| Crystal | Symmetry | Case | Method | Remark | Highest Γ-point phonon frequency [cm-1] | measured |
|---|---|---|---|---|---|---|
| La$_{3}$NOS$_{2}$ | C2/m | [100]–[010] shear strain: +0.75% | r2SCAN | without LO-TO splitting | 533 | - |
| Ga$_{3}$AlNAs$_{3}$ | Pm | under biaxial strain of +0.5% in the (001) plane | PBEsol | without LO-TO splitting | 505 | - |
| YLuO$_{3}$ | R32 | - | PBEsol | without LO-TO splitting | 590 | - |
| Be$_{2}$Cd$_{3}$Se$_{5}$ | R3m | - | MACE-MPA-0 (machine-learned potential) | without LO-TO splitting | 537 | - |
| Sn$_{3}$GeS$_{2}$Se$_{6}$ | P3m1 | +1.6% biaxial strain in (0001), no Poisson relaxation | r2SCAN+D3(BJ) | without LO-TO splitting | 321 | - |
| CdSnS$_{2}$ | C2/m | - | N12 | without LO-TO splitting | 241 | - |
| Ta$_{3}$In | P4/mmm | under biaxial strain of +2.4% in the (100) plane | HSE06 | without LO-TO splitting | 179 | - |
| BiSbAlS4Cl | Cm | on the lattice of BiSbAlS4Br | HSE06+D3(BJ) | without LO-TO splitting | 369 | - |
| Heusler MnCo$_{2}$Si | Fm$\bar{3}$m | under biaxial strain of +3% in the (110) plane | PBEsol | without LO-TO splitting | 341 | - |
| Rb$_{2}$LiBi | Cmcm | - | vdW-DF-C09 | without LO-TO splitting | 431 | - |
| CoPt$_{8}$ | I4/mmm | - | MEAM (force field) | without LO-TO splitting | 184 | - |
| In$_{2}$TeSe | Cm | +3% strain applied along the [010] axis | HSE06+D3 | without LO-TO splitting | 211 | - |
| Ca$_{4}$Ag$_{3}$AuSb$_{4}$ | Imm2 | - | r2SCAN | without LO-TO splitting | 212 | - |
| Cs$_{2}$MgH$_{4}$ | I4/mmm | -0.8% strain applied along the [100] axis | HSE06 | without LO-TO splitting | 1034 | - |
| CdMgS$_{2}$ | Pmn2$_{1}$ | - | r2SCAN+D3(BJ) | without LO-TO splitting | 360 | - |
| Zn2SiSeS3 | P1 | - | PET-OMAD-S (machine-learned potential) | without LO-TO splitting | 508 | - |
| CoNi$_{5}$ | P$\bar{6}$m2 | - | PBEsol | without LO-TO splitting | 312 | - |
| In$_{3}$Al$_{2}$P$_{2}$Sb$_{3}$ | R3m | under biaxial strain of +3% in the (0001) plane | PBEsol | without LO-TO splitting | 411 | - |
| Nb$_{2}$W$_{3}$Mo$_{4}$ | P$\bar{3}$m1 | under biaxial strain of +0.5% in the (0001) plane | PET-MAD-S 1.6 (machine-learned potential) | without LO-TO splitting | 219 | - |
| Sn$_{4}$PbSe$_{5}$ | I4/m | at a pressure of 8 GPa | MACE-MPA-0 (machine-learned potential) | without LO-TO splitting | 158 | - |
| SnGe$_{4}$C | P3m1 | - | PET-OMAD-S (machine-learned potential) | without LO-TO splitting | 608 | - |
| Sr$_{2}$MnO$_{2}$Cl$_{2}$ | I4/mmm | -0.8% strain applied along the [001] axis | r2SCAN | without LO-TO splitting | 489 | - |
| RbNa$_{2}$CuO$_{2}$ | I4mm | - | PET-MAD-S 1.6+D3(BJ) (machine-learned potential) | without LO-TO splitting | 623 | - |
| Mg$_{2}$ZnO$_{3}$ | Cc | under biaxial strain of +1.2% in the (001) plane | r2SCAN | without LO-TO splitting | 546 | - |
| MnFe2Pd | I4/mmm | - | MACE-MPA-0 (machine-learned potential) | not the ground state; doubtful: it relaxed to a cell whose proportions differ from the given one's by over 8%; without LO-TO splitting | 233 | - |
| GaGe$_{2}$Sb | I$\bar{4}$2d | at a pressure of 4.5 GPa | MACE-MPA-0 (machine-learned potential) | without LO-TO splitting | 283 | - |
| Rb$_{2}$ZnSnTe$_{4}$ | I$\bar{4}$2m | in the Rb$_{2}$ZnGeTe$_{4}$ lattice | PBEsol | without LO-TO splitting | 199 | - |
| Cd$_{2}$SrWO$_{6}$ | C2/m | - | Hartree-Fock | without LO-TO splitting | 902 | - |
| In$_{3}$AlP$_{3}$Sb | R3m | [0001]–[11$\bar{2}$0] shear strain: +2.25% | PET-OMat-S (machine-learned potential) | without LO-TO splitting | 338 | - |
| KCdSb | P6$_{3}$/mmc | - | PBEsol | without LO-TO splitting | 170 | - |
| SrCaMgAsSb | Cmc2$_{1}$ | - | PBEsol | without LO-TO splitting | 271 | - |
| ilmenite TiFeO$_{3}$ | - | - | MACE-MPA-0 (machine-learned potential) | without LO-TO splitting | 656 | highest zone-centre phonon = 681.7 cm⁻¹ (ilmenite, 300 K, Raman spectroscopy) |